DFT results

With r²SCAN, we obtain for beta-Si₃N₄ (remark: without LO-TO splitting) an ω_max(Γ) of 1069 cm^-1. In the lab, it shows a highest zone-centre phonon of 1045 cm⁻¹ (beta, ceramic, 300 K, micro-Raman).

Calculations on ordered AgGa₀.₅Al₀.₅O₂ (P-3m1, No. 164) with HSE06 yield a κL along a at 300 K (HSE06, BTE) of 25.87 W/m·K, a κL along b at 300 K (BTE, HSE06) of 25.87 W/m·K, a lattice thermal conductivity along the c axis at 300 K (BTE, HSE06) of 26.05 W/m·K, a Λ at κ_cum/κL = 0.5 (HSE06 phonon BTE, 300 K) of 41.0 nm, a directionally averaged lattice thermal conductivity κL of the isotopically pure crystal at 300 K from the HSE06 phonon BTE of 26.36 W/m·K and a fraction of the scattering of heat-carrying phonons arising from four-phonon (4ph) processes in an HSE06 Boltzmann transport calculation at 300 K of 12.1 %.

Calculations on HfW₇ (Im-3m, No. 229) with the Boltzmann equation for a metal (r²SCAN, scaled by Ziman's formula, with PBEsol's spin-orbit correction) yield a Ziman resistivity ρe-ph at T = 77 K (r²SCAN plus SOC correction, if any) of 0.85 μΩ-cm.

With r²SCAN, we obtain for the (0001) surface plane of In₃SnO₆ (R-3, No. 148) a vacuum work function of 4.02 eV.

Calculations on Bi2O2(TeO3) (Aem2) with a photodiode's simulation (drift-diffusion, with HSE06's gap and AMSET on r²SCAN's bands) yield a photodiode 3 dB bandwidth of 1.13 GHz, a bandwidth-efficiency product (BEP) of 1.13 GHz, a photodiode saturation current density of 310.8 A/cm² and a QE at 193 nm of 100 %.

Calculations on double perovskite Sr₂MnMoO₆ (P2₁/c, No. 14) with r²SCAN+U yield a density ρ of 5.46 g/cm3 and an energy relative to competing phases of -14 meV per atom. As measured, Sr2MnMoO6 ((NH4)3FeF6 type, Fm-3m) has a density of 5.516 g/cm³ (X-ray density).

With r²SCAN+rVV10, we obtain for In₄GeSe₄ (Pa-3, No. 205) (remark: without LO-TO splitting) an ω_max(Γ) of 238 cm^-1.

With HSE06, we obtain for Cs₂NiF₆ (Fm-3m, No. 225) a calculated smallest valence-to-conduction band separation at the same k-point of 4.73 eV.

With optB86b-vdW, we obtain for Ge₂Te₃ (R-3m, No. 166) a magnetic moment per atom of 0.00 μ_B/atom.

Calculations on ZnIn₂GeN₄ (Pc, No. 7) (temperature: 600, bands: hse06, carriers: holes, doping: 19) with r²SCAN's bands fitted to HSE06's (with spin-orbit coupling) yield a band gap used in the calculation (HSE06 with spin-orbit coupling) of 1.63 eV.

Calculations on Ti₂AlGe₃ (Amm2, No. 38) with r²SCAN+rVV10 yield a density ρ of 6.01 g/cm3, an energy relative to competing phases of -11 meV per atom, a cohesive energy (E_coh) of 4.80 eV atom⁻¹ and a DOS at EF of 0.30 per eV per atom.

Calculations on the (01-12) surface plane of Tl₆IO₁₂ (R-3, No. 148) with r²SCAN yield a vacuum work function of 4.92 eV.

With r²SCAN, we obtain for YNi2B2C (I4/mmm) an intermediate principal plasma energy normalized to the largest of 1, an integrated solar absorptance A_sol of an optically flat surface of 45 %, a T_vis (daylight, 10 nm thick film) of 25 %, a −Re(ε)/Im(ε) at a wavelength of 633 nm of 0.00, an optical reflectance for 633 nm light of 52 % and a variation of reflectance R with polarisation at 633 nm of 4 points.

With Boltzmann equation in r²SCAN+U, we obtain for MgAl2O4 spinel (Fd-3m) a proportion of κ_lat due to intermode phonon tunnelling at 300 K (Boltzmann transport, r²SCAN+U) of 3.38 %, a κL,max/κL,min at 300 K from the r²SCAN+U phonon BTE of 1.00, a r2SCAN+U BTE phonon thermal conductivity κph in the direction of poorest heat conduction at 300 K of 35.91 W/m·K, an average frequency-normalised phonon broadening at 300 K from r2SCAN+U Boltzmann transport calculations of 0.77 % and a κl,avg at T = 300 K from r²SCAN+U of 35.91 W/m·K. When it is measured, the thermal conductivity is 15 W/(m K) (ceramic).

With r²SCAN, we obtain for Mg2NiZn3 (R-3m) a modulus of rigidity (G) of 62 GPa and an E of 152 GPa.

Calculations on the (021) surface plane of Ru₂Ge₃ (Pbcn, No. 60) with r²SCAN yield an E_surf of 1.59 J m-2.

Calculations on Mg2Pd3In3 (R-3m) with r²SCAN, from the Fermi surface yield a mean plasma energy ħω_p of 6.23 eV.

Calculations on the (22-1) surface of KSrBAs2O8 (Cc) with r²SCAN (remark: may be polar) yield an E_surf of 0.74 J m-2.

With HSE06, with r²SCAN's spin-orbit correction, we obtain for melilite-type Ba₂ZnGe₂OS₆ (wavelength: 400, thickness: 2000, diameter: 80, bias: 5, gap: HSE06, bands: semilocal) a calculated absorber energy bandgap (Eg) in the photodiode of 3.35 eV.

Calculations on Sn₃W(PO₄)₆ (R3, No. 146) with r²SCAN+rVV10 yield a B0 of 60 GPa.

With HSE06, we obtain for ZnInAsTe (R3m, No. 160) a calculated smallest valence-to-conduction band separation at the same k-point of 0.94 eV.

Calculations on Li3InGe (R3m) with G0W0@r²SCAN yield a hot-electron lifetime at 2 eV (G0W0) of 6.7 fs, a mean free path for inelastic scattering of 2 eV electrons at the G0W0 level of 5.8 nm, a mean free path for inelastic scattering of 5 eV electrons at the G0W0 level of 1.5 nm, a G0W0 hole lifetime at 2 eV of 8.9 fs and a G0W0 hole inelastic mean free path at 2 eV of 6.3 nm.

Calculations on the (001) surface plane of Na₂NbF₇ (C2/c, No. 15) with r²SCAN yield an E_surf of 0.19 J m-2.

Calculations on Sc₂GeTe (P6₃/mmc, No. 194) (nonmagnetic calculation) with r²SCAN+rVV10 yield a volume per atom of 23.2 A^3/atom.